Simulation summary

HSE03 predicts that a (10-10) slab of La3AgAl3Ge2 (No. 189) (6.3 Å film) has an average DOS within approximately ±0.2 eV of the Fermi level of 0.303 states/eV per atom.

HISS predicts that Ti3Al (No. 194) has a V/N of 16.3 Å³ per atom. Experimentally, it has a volume of 16.72 Å³/atom (300 K, diffraction).